Computed values

HSE predicts that Suzuki-type Li$_6$FeCl$_8$ has a largest spin moment on one atom of 3.650 μB. r²SCAN+rVV10 gives MnPt$_3$O$_6$ (Cmmm) (remark: not the ground state) a largest spin moment on one atom of 4.395 μB. PBEsol+U gives the (0 0 1) facet of LiTiSi$_2$O$_6$ pyroxene (9.9 Å film) a largest spin moment on one atom of 0.000 μB. AM05 gives MgVO3 (Cmcm) a largest spin moment on one atom of 0.978 μB. GGA-PBEsol gives NaTl2MnCl6 (I4/m) a largest spin moment on one atom of 3.518 μB. GGA-PBEsol predicts that BaH$_2$Ni$_3$V$_2$O$_{10}$ (R-3m) (remark: not the ground state) has a largest spin moment on one atom of 1.509 μB. BLYP gives Mn$_2$Cr$_3$GaS$_8$ (R-3m) a largest spin moment on one atom of 3.907 μB. GGA-PBEsol gives Pt substituting for Cr in KCrO2 (C2/m) (1 in 8) a largest spin moment on one atom of 2.720 μB. EV93 gives the (0 0 1) facet of thallium manganese chloride (Pnma) (7.2 Å film) a largest spin moment on one atom of 4.504 μB. HSE predicts that the (100) surface of CrBO4 (I-4) (4.6 Å film) has a largest spin moment on one atom of 1.073 μB. HSE predicts that the (1 1 0) facet of Mg$_2$Sc$_2$MnS$_6$ (C2/m) (10.4 Å film) has a largest spin moment on one atom of 4.508 μB. vdW-DF2 gives Rb2RhF6 (P-3m1) a largest spin moment on one atom of 0.693 μB. HSE predicts that W substituting for Ta in Bi3TaO7 (C2221) (1 in 4) (remark: doubtful: differences from other cells or methods may come from unequal k-meshes, smearings or other settings) has a largest spin moment on one atom of 0.446 μB. GGA-PBEsol gives Ca$_2$NiTe$_4$O$_{10}$Cl$_2$ (P-1) a largest spin moment on one atom of 1.493 μB. GGA-PBEsol predicts that Ba$_2$UMnO$_6$ (Fm-3m) has a largest spin moment on one atom of 3.724 μB. AM05 predicts that SbFeO$_2$F$_2$ (C2/c) has a largest spin moment on one atom of 3.971 μB. N12 predicts that TiMn$_2$S$_6$ (P-3m1) (remark: doubtful: the moment doesn't fit the electron count, so bands are partly filled on this k-mesh) has a largest spin moment on one atom of 2.767 μB. r²SCAN predicts that KNaGdTaO$_5$ (P4/nmm) has a largest spin moment on one atom of 6.746 μB. r²SCAN predicts that the (110) surface of TaCo2Ga (Fm-3m) (6.2 Å film) (remark: doubtful) has a largest spin moment on one atom of 0.990 μB. HSE gives ZnV$_2$O$_4$ (I4$_1$/amd) (remark: not the ground state) a largest spin moment on one atom of 1.661 μB. In experiments on it, the ordered moment is 0.65 μB (for V, 1.8 K, neutron powder diffraction). optPBE-vdW predicts that VNbW$_2$O$_{10}$ (P4mm) (remark: doubtful) has a largest spin moment on one atom of 0.710 μB. WC predicts that SrRuTeO$_6$ (P312) has a largest spin moment on one atom of 1.371 μB. HISS predicts that the (1 0 0) facet of Cs$_2$AuMnBr$_6$ (I4/mmm) (7.7 Å film) has a largest spin moment on one atom of 4.139 μB. GGA-PBEsol predicts that U$_2$PdS$_4$ (Fdd2) has a largest spin moment on one atom of 1.742 μB.